Computed values

Ca2ZnNi2 (space group Immm), -0.8% biaxial strain in the (100) plane by SevenNet-l3i5 (machine-learned potential) (remark: without LO-TO splitting) => highest-frequency Γ mode without LO–TO splitting 213 1/cm
cubic ZrY<sub>3</sub> (space group Pm-3m, #221) by SOGGA (remark: without LO-TO splitting) => highest-frequency Γ mode without LO–TO splitting 153 1/cm
monoclinic Sn<sub>3</sub>Ba<sub>2</sub>O<sub>8</sub> (space group C2/m, #12), biaxially strained by +1.5% in the (001) plane by HSE06 (remark: without LO-TO splitting) => highest-frequency Γ mode without LO–TO splitting 627 1/cm
tetragonal W<sub>2</sub>SO<sub>5</sub> (space group P4mm, #99), +1.5% (110) biaxial strain, out-of-plane dimension fixed by HSE06 (remark: without LO-TO splitting) => highest-frequency Γ mode without LO–TO splitting 1078 1/cm
hexagonal MgZrSi (space group P-6m2, #187) by HSE06 (remark: without LO-TO splitting) => highest-frequency Γ mode without LO–TO splitting 457 1/cm
1T-HfSe<sub>2</sub> (space group P-3m1, #164), biaxially strained by -1.2% in the (0001) plane by r2SCAN+D3(BJ) (remark: without LO-TO splitting) => highest-frequency Γ mode without LO–TO splitting 228 1/cm
tetragonal Cd<sub>2</sub>Pd<sub>3</sub> (space group I4/mmm, #139) by r²SCAN (remark: without LO-TO splitting) => highest-frequency Γ mode without LO–TO splitting 185 1/cm
orthorhombic Sc<sub>2</sub>KF<sub>7</sub> (space group Cmmm, #65) by r²SCAN (remark: without LO-TO splitting) => highest-frequency Γ mode without LO–TO splitting 545 1/cm
rhombohedral Cd<sub>3</sub>Mg<sub>2</sub>S<sub>3</sub>Se<sub>2</sub> (space group R3m, #160), +3% (0001) biaxial strain, out-of-plane dimension fixed by r²SCAN (remark: without LO-TO splitting) => highest-frequency Γ mode without LO–TO splitting 344 1/cm
CsFeF6 (space group R-3m) by HISS (remark: without LO-TO splitting) => highest-frequency Γ mode without LO–TO splitting 705 1/cm
monoclinic Al<sub>4</sub>Ga<sub>2</sub>N<sub>3</sub>As<sub>3</sub> (space group Cm, #8) by PBEsol (remark: without LO-TO splitting) => highest-frequency Γ mode without LO–TO splitting 678 1/cm
orthorhombic Zr<sub>2</sub>ScN (space group Cmmm, #65) by HSE06 (remark: without LO-TO splitting) => highest-frequency Γ mode without LO–TO splitting 600 1/cm
trigonal Sn<sub>3</sub>TiS<sub>6</sub>Te<sub>2</sub> (space group P3m1, #156), -4.5% uniaxial deformation along [11-20], cell otherwise fixed by r2SCAN+D3(BJ) (remark: without LO-TO splitting) => highest-frequency Γ mode without LO–TO splitting 370 1/cm
monoclinic GeClBr (space group C2/m, #12) by r2SCAN+rVV10 (remark: without LO-TO splitting) => highest-frequency Γ mode without LO–TO splitting 287 1/cm
cubic Zn<sub>3</sub>HgSe<sub>4</sub> (space group P-43m, #215), using the HgZn<sub>3</sub>S<sub>4</sub> cell parameters by HSE06 (remark: without LO-TO splitting) => highest-frequency Γ mode without LO–TO splitting 269 1/cm
monoclinic InSbS<sub>3</sub> (space group C2/m, #12), biaxially strained by -1% in the (100) plane by r2SCAN+D3(BJ) (remark: without LO-TO splitting) => highest-frequency Γ mode without LO–TO splitting 326 1/cm
Hf2AlSi2 (space group Immm) by SG4 (remark: without LO-TO splitting) => highest-frequency Γ mode without LO–TO splitting 457 1/cm
Ca4N2ClI (space group R-3m), -2.4% biaxial strain in the (11-20) plane by HSE06 (remark: without LO-TO splitting) => highest-frequency Γ mode without LO–TO splitting 511 1/cm
α-GeTe (space group R3m, #160), [0001], [1-100] shear strain component = +2.25% by AM05 (remark: without LO-TO splitting) => highest-frequency Γ mode without LO–TO splitting 124 1/cm; vs experimental value: unstrained GeTe (rhombohedral, R3m): highest zone-centre phonon 122 cm⁻¹ (A1 mode, Raman)
monoclinic AcK<sub>2</sub>SbSe<sub>4</sub> (space group P2/m, #10) by r²SCAN (remark: without LO-TO splitting) => highest-frequency Γ mode without LO–TO splitting 165 1/cm
cubic LiCa (space group Pm-3m, #221) by r²SCAN (remark: without LO-TO splitting) => highest-frequency Γ mode without LO–TO splitting 264 1/cm
trigonal SrBa<sub>2</sub>As<sub>2</sub> (space group P-3m1, #164), biaxially strained by -0.75% in the (0001) plane by HSE06 (remark: without LO-TO splitting) => highest-frequency Γ mode without LO–TO splitting 146 1/cm
trigonal Sn<sub>2</sub>CuNiCo (space group P3m1, #156), biaxially strained by -1% in the (11-20) plane by CHGNet 0.3.0 (machine-learned potential) (remark: without LO-TO splitting) => highest-frequency Γ mode without LO–TO splitting 227 1/cm
monoclinic ZrS<sub>3</sub> (space group P2<sub>1</sub>/m, #11), +2.25% uniaxial deformation along [100], cell otherwise fixed by rev-vdW-DF2 (remark: without LO-TO splitting) => highest-frequency Γ mode without LO–TO splitting 506 1/cm; vs experimental value: unstrained ZrS3 (ZrSe3 type, P21/m): highest zone-centre phonon 530 cm⁻¹ (Ag mode, S-S pair stretch, Raman)
triclinic NO<sub>2</sub> (space group P-1, #2) by LDA (remark: without LO-TO splitting) => highest-frequency Γ mode without LO–TO splitting 1773 1/cm; vs experimental value: NO2 (Im-3): highest zone-centre phonon 1724 cm⁻¹ (Raman)
trigonal Pb<sub>3</sub>S<sub>2</sub>Se (space group P-3m1, #164) by PBEsol (remark: without LO-TO splitting) => highest-frequency Γ mode without LO–TO splitting 228 1/cm
orthorhombic TiSrSi<sub>2</sub>O<sub>7</sub> (space group Cmcm, #63), under uniaxial strain of +1.5% in the [001] direction by r²SCAN (remark: without LO-TO splitting) => highest-frequency Γ mode without LO–TO splitting 1249 1/cm
trigonal K<sub>2</sub>CsI<sub>3</sub> (space group P-3m1, #164) by N12 (remark: without LO-TO splitting) => highest-frequency Γ mode without LO–TO splitting 117 1/cm
rhombohedral BiTlF<sub>6</sub> (space group R-3m, #166) by r²SCAN (remark: doubtful: two programs disagree under PBEsol; without LO-TO splitting) => highest-frequency Γ mode without LO–TO splitting 541 1/cm
tetragonal Zn<sub>5</sub>S<sub>2</sub>SeTe<sub>2</sub> (space group I-4m2, #119) by Stillinger-Weber (force field) (remark: without LO-TO splitting) => highest-frequency Γ mode without LO–TO splitting 425 1/cm
rhombohedral AlBiF<sub>6</sub> (space group R-3, #148), at a pressure of 4 GPa by PBEsol+D3 (remark: without LO-TO splitting) => highest-frequency Γ mode without LO–TO splitting 592 1/cm
tetragonal Pd<sub>2</sub>VNb (space group P4/mmm, #123) by PBEsol (remark: without LO-TO splitting) => highest-frequency Γ mode without LO–TO splitting 248 1/cm